Calculated properties

Task: estimate the rev-vdW-DF2 result for Hf4Co7Ge6 (space group Im-3m) (+1.5% biaxial strain in the (110) plane).
Answer: average DOS within approximately ±0.4 eV of the Fermi level 0.503 states/eV per atom

Task: estimate the r2SCAN meta-GGA result for MnV2RuO6 (space group R3).
Answer: formation energy -2.1 eV per atom

Q: What does DFT (PBEsol) give for BiSbO4 (space group Cmmm) (ε_biax = +1.6% in the (001) plane)?
A: The mean atomic volume is 15 Å^3/atom.
In the lab, unstrained BiSbO4 (C2/c) shows a volume of 12.86 Å³/atom (293 K, diffraction).

Task: estimate the r2SCAN meta-GGA result for Ta3N5 (space group Imm2) (+3% (001) biaxial strain, out-of-plane dimension fixed).
Answer: CBM effective mass 1.59 m0

Q: What does DFT (PBE) give for AlN (space group F-43m) (+1.6% biaxial strain in the (001) plane)?
A: The calculated minimum direct band gap is 3.773 eV.
Experimentally, AlN (F-43m) has a smallest direct gap of 5.93 eV (film, spectroscopic ellipsometry).

Task: estimate the DFT (PBE) result for PbSrZr2O6 (space group Cm).
Answer: mean atomic volume 15 Å^3/atom

Q: What does DFT-LDA give for KNbO3 (space group P4mm) (remark: doubtful)?
A: The orientationally averaged effective hole mass (harmonic average) is 1.484 m0.

Q: What does r2SCAN+D3(BJ) give for ZrCl4 (space group P2/c) (at 4 GPa) (remark: doubtful)?
A: The orientationally averaged effective hole mass (harmonic average) is 1.290 m0.

Task: estimate the DFT-LDA result for NiFeSb (space group F-43m) (remark: not the ground state).
Answer: wavenumber of the lowest-lying optical phonon at the Brillouin zone centre (negative if imaginary) 174.1 cm⁻¹

Q: What does DFT (PBEsol) give for TaMoN2 (space group P-6m2)?
A: The crystallographic density Dx is 12.45 g/cc, the mean nearest-neighbour distance is 2.171 Å, the lattice parameter a is 2.932 Å, the lattice constant c is 5.464 Å and the average distance from the Ta site to its 6 nearest neighbors is 2.182 Å.

Task: estimate the WC result for Na3ScF2I4 (space group I4/mmm).
Answer: calculated energy gap 2.6 eV

Task: estimate the DFT-LDA result for SnCd2SeTe2 (space group P3m1) (on the lattice of SnGe2SeTe2).
Answer: average DOS within approximately ±0.2 eV of the Fermi level 0.159 states/eV per atom

Task: estimate the PET-OMat-S (machine-learned potential) result for Al4SbAs3 (space group P3m1).
Answer: c44 29.57 GPa, Poisson's ratio (Voigt–Reuss–Hill average) 0.259, Vickers hardness (empirical model) 5.193 GPa, speed of sound (longitudinal, polycrystalline) 5.309 km s⁻¹, isotropic aggregate VS 3.027 km s⁻¹ and θD from the mean sound velocity 341.9 K

Q: What does PET-OMat-S (machine-learned potential) give for La2Ti2O7 (space group Cmc21) (-2.25% biaxial strain in the (001) plane, other dimensions held)?
A: The E_strained − E_unstrained is 14.63 meV per atom and the mean in-plane stress σ∥ (positive = tensile) is -8.507 GPa.

Task: estimate the HSE06@PBE result for Ga3Al2P5 (space group Imm2).
Answer: calculated minimum direct band gap 2.405 eV

Q: What does revTPSS give for Sn3Si3N8 (space group Pm) (ε_biax = +2.4% in the (010) plane)?
A: The calculated energy gap is 1.1 eV.